| Crystal | Space group | Case | Theory | Volume [Å³ per atom] | measured |
|---|---|---|---|---|---|
| RhPd5 | P4/mmm | under biaxial strain of -2% in the (100) plane | TM | 14 | - |
| scheelite CaWO4 | - | - | PET-MAD-S 1.6 (machine-learned potential) | 13 | volume 13.04 Å³/atom (298 K, diffraction) |
| ordered Mg0.2Zn0.8O | I4/mmm | under biaxial strain of +0.75% in the (100) plane | GGA-PBEsol | 10 | - |
| TaNb2Au6 | R-3m | - | HSE06 | 17 | - |
| BaHgS2 | R-3m | - | rMS-RPBEl | 41 | BaHgS2 (Pmc21): volume 27.86 Å³/atom (296 K, diffraction) |
| MnIrPtAl | F-43m | - | GGA-PBEsol | 14 | - |
| Na2CaHfTe4 | P2/m | pressure: 4 GPa | r²SCAN | 28 | - |
| Au3AsTe4 | I-42m | under biaxial strain of +2.25% in the (001) plane | HSE06 | 31 | - |
| Ga2Te5 | I4/m | under biaxial strain of -2.4% in the (001) plane | PET-MAD-S 1.6 (machine-learned potential) | 31 | - |
| ordered Hf0.5Ti0.5S1.5Se0.5 | Cm | - | rev-vdW-DF2 | 21 | - |
| CuGa3As2Se2 | P-4m2 | - | GGA-PBEsol | 22 | - |
| RuWO4 | I41md | - | HSE12s | 11 | - |
| orthorhombic RuB2 | - | under biaxial strain of +0.5% in the (010) plane | r²SCAN | 9 | unstrained RuB2 (Pmmn): volume 8.97 Å³/atom (diffraction) |
| FrKI2 | R-3m | under biaxial strain of +1.5% in the (0001) plane | r²SCAN | 54 | - |
| Ca3Ag2Si | P4/mmm | - | MACE-MPA-0 (machine-learned potential) | 25 | - |
| Ag2CdZrS4 | I-42m | under biaxial strain of -1.5% in the (100) plane | HSE06 | 25 | - |